Computed values

hybrid DFT (HSE06) predicts that a neutral missing Ti atom (v_Ti) (site 2 of 2) in ordered Zr0.25Ti0.75O2 (P-4m2, no. 115) (cell size N_atoms = 48) (remark: doubtful: the run may have ended in a false, metastable or unconverged electronic or spin state) has a theoretical widest DOS gap near the Fermi level EF of 1.738 eV, a theoretical energy separation between the highest filled and lowest empty states of 0.000 eV, a total spin magnetic moment of the cell of 4 μ_B and a largest local magnetic moment (spin contribution) of 0.822 μ_B. DD-r2SCANH gives Te substituting for S in SnS (P21/m) (1 in 16) a theoretical widest DOS gap near the Fermi level EF of 0.698 eV and a theoretical energy separation between the highest filled and lowest empty states of 0.698 eV. Experimentally, undoped SnS (alpha-SnS, orthorhombic Pnma) has a band gap of 1.05 eV. PBEsol+D3 gives a Sb-for-Mg substitution (Sb_Mg) in SrMg2H6 (P4/mmm, no. 123) (1 in every 8 substituted) a theoretical widest DOS gap near the Fermi level EF of 1.876 eV and a theoretical energy separation between the highest filled and lowest empty states of 0.029 eV. TASK gives a Ga-for-C substitution (Ga_C) in SrMgC2O6 (R-3, no. 148) (1 in every 8 substituted) a theoretical widest DOS gap near the Fermi level EF of 6.214 eV and a theoretical energy separation between the highest filled and lowest empty states of 0.000 eV. DFT (PBEsol) gives a Sc-for-Cu substitution (Sc_Cu) in MgCu2SiS4 (Pmn21, no. 31) (1 in every 8 substituted) (remark: doubtful: the moment doesn't fit the electron count, so bands are partly filled on this k-mesh) a theoretical widest DOS gap near the Fermi level EF of 1.466 eV and a theoretical energy separation between the highest filled and lowest empty states of 0.000 eV. Experimentally, undoped MgCu2SiS4 (Pmn21) has a band gap of 3.2 eV (powder, UV/Vis/NIR diffuse reflectance). N12 predicts that a Ba-for-Mg substitution (Ba_Mg) (6-fold site) in Mg3Nb6O11 (P-3m1, no. 164) (1 in every 6 substituted) has a theoretical widest DOS gap near the Fermi level EF of 0.540 eV and a theoretical energy separation between the highest filled and lowest empty states of 0.540 eV. DD-RSH-CAM gives a Ge-for-Te substitution (Ge_Te) in hexagonal gallium monotelluride (P63/mmc, no. 194) (1 in every 16 substituted) a theoretical widest DOS gap near the Fermi level EF of 0.993 eV and a theoretical energy separation between the highest filled and lowest empty states of 0.993 eV. Experiment gives GaTe (P63/mmc) a smallest direct gap of 1.45 eV (film, optical transmission). hybrid DFT (HSE06) predicts that a neutral missing Te atom (v_Te) (site 1 of 2) in ordered ZnS0.25Se0.25Te0.5 (I-4, no. 82) (cell size N_atoms = 32) has a theoretical widest DOS gap near the Fermi level EF of 2.363 eV and a theoretical energy separation between the highest filled and lowest empty states of 2.363 eV. HISS gives Co substituting for Sn in Cu2HgSnTe4 (I-42m) (1 in 4) (remark: doubtful: the moment doesn't fit the electron count, so bands are partly filled on this k-mesh) a theoretical widest DOS gap near the Fermi level EF of 0.287 eV, a theoretical energy separation between the highest filled and lowest empty states of 0.000 eV, a total spin magnetic moment of the cell of 1.75 μ_B and a largest local magnetic moment (spin contribution) of 2.508 μ_B. DFT (r2SCAN) gives an As-for-Pb substitution (As_Pb) (site 1 of 2) in Pb3O4 (trilead tetraoxide) (Pbam, no. 55) (1 in every 12 substituted) a theoretical widest DOS gap near the Fermi level EF of 0.327 eV and a theoretical energy separation between the highest filled and lowest empty states of 0.000 eV. Experimentally, undoped Pb3O4 (red lead, P42/mbc) has a band gap of 2.14 eV. DFT (r2SCAN) gives In7P6As (R3m) a theoretical widest DOS gap near the Fermi level EF of 0.747 eV and a theoretical energy separation between the highest filled and lowest empty states of 0.747 eV. B3LYP gives neutral Se on the Ga site (Se_Ga) in YGaSe2 (R-3m, no. 166) (cell size N_atoms = 28) a theoretical widest DOS gap near the Fermi level EF of 0.809 eV, a theoretical energy separation between the highest filled and lowest empty states of 0.559 eV, a total spin magnetic moment of the cell of 2.998 μ_B and a largest local magnetic moment (spin contribution) of 1.298 μ_B. r2SCAN0 predicts that Rb2ScAgF6 (Fm-3m, no. 225) has a theoretical widest DOS gap near the Fermi level EF of 6.196 eV and a theoretical energy separation between the highest filled and lowest empty states of 6.196 eV. hybrid DFT (HSE06) predicts that an As-for-P substitution (As_P) in KGaPH (P3m1, no. 156) (1 in every 9 substituted) has a theoretical widest DOS gap near the Fermi level EF of 2.592 eV and a theoretical energy separation between the highest filled and lowest empty states of 2.592 eV. HSEsol gives neutral Cu on the S site (Cu_S) in Cu3VS2Te2 (Cmm2, no. 35) (cell size N_atoms = 32) a theoretical widest DOS gap near the Fermi level EF of 0.823 eV, a theoretical energy separation between the highest filled and lowest empty states of 0.823 eV, a total spin magnetic moment of the cell of 1 μ_B and a largest local magnetic moment (spin contribution) of 1.166 μ_B. r2SCAN0 predicts that Cu2CdSnSSe3 (Cm, no. 8) (remark: doubtful) has a theoretical widest DOS gap near the Fermi level EF of 1.747 eV. hybrid DFT (HSE06) gives N substituting for O in Pd2OCl2 (I41/amd) (12.5% N) a theoretical widest DOS gap near the Fermi level EF of 1.638 eV, a theoretical energy separation between the highest filled and lowest empty states of 0.828 eV, a total spin magnetic moment of the cell of 1 μ_B and a largest local magnetic moment (spin contribution) of 0.189 μ_B. HSE06+D3(BJ) gives a neutral missing Br atom (v_Br) in PH4Br (phosphonium bromide) (P4/nmm, no. 129) (cell size N_atoms = 48) a theoretical widest DOS gap near the Fermi level EF of 3.869 eV, a theoretical energy separation between the highest filled and lowest empty states of 0.392 eV, a total spin magnetic moment of the cell of 1 μ_B and a largest local magnetic moment (spin contribution) of 0.026 μ_B. r2SCANh predicts that a Bi-for-Cd substitution (Bi_Cd) (site 1 of 2) in ordered Cd0.5Zn0.5S (Cm, no. 8) (1 in every 8 substituted) has a theoretical widest DOS gap near the Fermi level EF of 1.298 eV, a theoretical energy separation between the highest filled and lowest empty states of 0.950 eV, a total spin magnetic moment of the cell of 1 μ_B and a largest local magnetic moment (spin contribution) of 0.290 μ_B. TM predicts that LiScTi2O6 (R3, no. 146) has a theoretical widest DOS gap near the Fermi level EF of 3.486 eV and a theoretical energy separation between the highest filled and lowest empty states of 3.486 eV. hybrid DFT (HSE06) gives LiPbBr3 (P21/m, no. 11) a theoretical widest DOS gap near the Fermi level EF of 3.922 eV and a theoretical energy separation between the highest filled and lowest empty states of 3.922 eV. AM05 gives a neutral native Te interstitial (Te_i) in ordered Sr0.8Ca0.2Te (I4/mmm, no. 139) (cell size N_atoms = 30) a theoretical widest DOS gap near the Fermi level EF of 1.530 eV and a theoretical energy separation between the highest filled and lowest empty states of 1.530 eV. hybrid DFT (HSE06) gives an In-for-Hf substitution (In_Hf) (site 2 of 2) in Ba4Hf3S10 (I4/mmm, no. 139) (1 in every 6 substituted) a theoretical widest DOS gap near the Fermi level EF of 1.319 eV and a theoretical energy separation between the highest filled and lowest empty states of 0.000 eV. hybrid DFT (HSE06) gives a Mo-for-Al substitution (Mo_Al) in orthorhombic yttrium monoaluminate (1 in every 8 substituted) a theoretical widest DOS gap near the Fermi level EF of 3.312 eV, a theoretical energy separation between the highest filled and lowest empty states of 3.312 eV and a total spin magnetic moment of the cell of 3 μ_B. DFT (PBEsol) gives a Br-for-S substitution (Br_S) in a sheet of YZnPS (1 in every 8 substituted) a theoretical widest DOS gap near the Fermi level EF of 0.827 eV and a theoretical energy separation between the highest filled and lowest empty states of 0.000 eV. N12 gives Si substituting for Al in Cs2AlF5 (P4/mmm) (1 in 4) a theoretical widest DOS gap near the Fermi level EF of 5.882 eV and a theoretical energy separation between the highest filled and lowest empty states of 0.000 eV. HSE03 predicts that CoTcCl6 (P-31m, no. 162) has a theoretical widest DOS gap near the Fermi level EF of 2.305 eV, a theoretical energy separation between the highest filled and lowest empty states of 2.305 eV and a largest local magnetic moment (spin contribution) of 2.621 μ_B. hybrid DFT (HSE06) predicts that Si substituting for Mg in wolframite-type MgMoO4 (P2/c) (12.5% Si) has a theoretical widest DOS gap near the Fermi level EF of 2.054 eV, a theoretical energy separation between the highest filled and lowest empty states of 1.527 eV, a total spin magnetic moment of the cell of 2 μ_B and a largest local magnetic moment (spin contribution) of 0.512 μ_B. In experiments on MgMoO4 (C2/m), the optical gap is 4.97 eV (the energy at which the edge's Urbach tails converge, from 100 to 500 K, by optical absorption, on a single crystal). hybrid DFT (HSE06) gives ordered Cd0.5Zn0.5O (Cm, no. 8) a theoretical widest DOS gap near the Fermi level EF of 1.468 eV and a theoretical energy separation between the highest filled and lowest empty states of 1.468 eV. MS2 predicts that a neutral Sn-on-Te antisite (site 5 of 6) in SnGe5Te6 (Cm) (36-atom cell) has a theoretical widest DOS gap near the Fermi level EF of 0.355 eV and a theoretical energy separation between the highest filled and lowest empty states of 0.000 eV. DFT (LDA) gives a neutral missing Se atom (v_Se) (site 3 of 5) in ordered In0.875Ga0.125Te0.375Se0.625 (P3m1, no. 156) (cell size N_atoms = 48) a theoretical widest DOS gap near the Fermi level EF of 0.265 eV and a theoretical energy separation between the highest filled and lowest empty states of 0.265 eV. hybrid DFT (HSE06) predicts that a Na-for-Ca substitution (Na_Ca) in CaLa2HfO6 (P21/c, no. 14) (1 in every 4 substituted) has a theoretical widest DOS gap near the Fermi level EF of 5.860 eV, a theoretical energy separation between the highest filled and lowest empty states of 0.346 eV, a total spin magnetic moment of the cell of 1 μ_B and a largest local magnetic moment (spin contribution) of 0.262 μ_B.